Crystal  Symmetry  Case  Functional  Remark  Result  lab value
B3Ba6S12Sb  P21/c  -  vdW-DF-cx  -  lattice parameter a 12.793 Å; unit-cell edge length b 20.946 Å; lattice parameter c 8.273 Å; beta 101.33 °  -
tetragonal scheelite bismuth vanadate  -  -  r2SCAN meta-GGA  -  lattice parameter a 5.121 Å; lattice parameter c 11.624 Å  a = 5.147, c = 11.722 Å (tetragonal scheelite type)
CeNaP2Se6  P21/c  -  r²SCAN+D3  -  lattice parameter a 12.086 Å; unit-cell edge length b 7.673 Å; lattice parameter c 11.670 Å; beta 111.79 °  -
alpha-diniobium carbide  Pnma  -  OFR2  -  formation enthalpy -0.60 eV per atom  Nb2C (phase not stated): formation enthalpy = -0.65641 eV/atom (298 K)
titanium(III) oxychloride  Pmmn  -  revPBE+D3  -  site-resolved spin magnetic moment of Ti 0.00 μ_B  -
filled skutterudite Fe4LaSb12  -  -  B3LYP  -  site-resolved spin magnetic moment of Fe 2.08 μ_B  -
marokite (CaMn2O4)  -  -  BEEF-vdW  -  volume per atom 11.5 Å3/atom  volume = 10.89 Å³/atom (293 K, diffraction)
S4TaTl3  I-43m  -  SCAN  -  formation enthalpy -0.77 eV per atom  -
barium tetratitanate  Pmmn  -  revPBE+D3  -  electronic dielectric constant 5.65  -
Ag2KS4Sb  I-42m  -  r²SCAN-L  -  volume per atom 25.4 Å3/atom  volume = 25.01 Å³/atom (diffraction)
Ba3Cs2O14P4  P212121  -  r²SCAN+rVV10  -  volume per atom 17.4 Å3/atom  volume = 17.60 Å³/atom (296 K, diffraction)
manganocolumbite (manganese niobate)  -  with r2SCAN cell and atomic positions  HSE06 hybrid DFT  on the structure from r²SCAN, of the electrons alone, at long wavelengths  optical refractive index 2.22; optical anisotropy Δn 0.107  -
xenotime YPO4  I41/amd  -  HSEsol  -  calculated smallest direct band-gap energy E_g,dir 8.10 eV  optical gap = 8.55 eV (powder, 7 K, exciton peak in VUV luminescence excitation spectrum)
Mn2Ti  P63/mmc  -  vdW-DF-cx  -  lattice parameter a 4.677 Å; lattice parameter c 7.736 Å  a = 4.826, c = 7.924 Å (MgZn2 type (C14))
BaFeO10Si4  P4/ncc  -  r²SCAN, Reuss's bound, as under hydrostatic pressure  -  bulk elastic modulus 84 GPa  bulk modulus = 62 GPa (gillespite I (tetragonal), single crystal, isothermal, static compression)
AgI3O9Pd  P-1  -  vdW-DF-cx  -  volume per atom 15.1 Å3/atom  volume = 15.61 Å³/atom (173 K, diffraction)